First-principles data

monoclinic S3Sn2Tl2 in C2/c, monoclinic by r²SCAN => density ρ 6.14 g/cc, energy above the convex hull of competing phases -14 meV per atom, energy of cohesion 3.27 eV per atom; vs experimental value: S3Sn2Tl2 (monoclinic): density 6.54 g/cm³
tetragonal Ba3Hg3TbTl in P4mm, tetragonal by r²SCAN (remark: 4f moments left out) => net spin moment 0.00 μB per atom
monoclinic CuPSe in Cc, monoclinic by HSE => calculated smallest valence-to-conduction band separation at the same k-point 1.27 eV
hexagonal Cl9Cs3GeMn2 in P63/mmc, hexagonal by r2SCAN+rVV10 => electron DOS mass 3.17 m0, minimum directional electron effective mass 3.01 m0, heaviest principal electron mass 5.35 m0, vertical energy gap from the conduction band edge to the next band up 0.05 eV, hole density-of-states effective mass 2.77 m0, minimum eigenvalue of the hole effective-mass tensor 1.36 m0
monoclinic B3Ca4NaO9 in Pm, monoclinic by r2SCAN, of the electrons alone, at long wavelengths => index of refraction 1.719, birefringence 0.042
tetragonal BeF4Yb in I41/a, tetragonal by r²SCAN => net spin moment 0.00 μB per atom
hexagonal CaIn2P2 in P63/mmc, hexagonal, gap: HSE06, wavelength: 589, thickness: 500 by r2SCAN with independent particles and HSE06's gap => high-frequency dielectric constant ε_∞ in the independent-particle approximation 10.04
Bi2InAlS5 in P3m1 by optB86b-vdW => density ρ 5.49 g/cc, energy above the convex hull of competing phases 143 meV per atom
tetragonal CIrY in P42/mmc, tetragonal by DFT-LDA => calculated energy band gap 0.00 eV
α-CrF6Li3 by derived from harmonic phonons (r2SCAN+U, with PBEsol+U's Born charges) => harmonic volumetric heat capacity at 298 K (r2SCAN+U) 3.35 MJ/(m³·K)
orthorhombic I2Sn in Pmmn, orthorhombic, start: r²SCAN by G0W0 from r2SCAN => lowest direct E_g^QP (G0W0 from r2SCAN) 2.36 eV, r2SCAN-based G0W0 direct–fundamental gap difference 0.16 eV; vs experimental value: I2Sn (layered 2H-PbI2 type (1T) monolayer, P-3m1): band gap 2.94 eV (monolayer, film, scanning tunnelling spectroscopy)
hexagonal Cs6PtTe2 in P-62m, hexagonal by r2SCAN+rVV10 => ε_s 9.2
monoclinic GaGe3Ir2 in Cm, monoclinic by r²SCAN => average volume per atom 16.6 Å^3/atom
hexagonal RuSb2Zr6 in P-62m, hexagonal, wavelength: 633, thickness: 10 by r2SCAN, from the optical spectrum => plasma frequency of the conduction electrons 3.01 eV
orthorhombic Cs2GaNaP2 in Ibam, orthorhombic by vdW-DF3-opt2 => formation energy per atom -0.52 eV per atom
monoclinic Br5NaPb2 in C2/c, monoclinic by r2SCAN, of the electrons alone, at long wavelengths => birefringence 0.060, index of refraction 2.219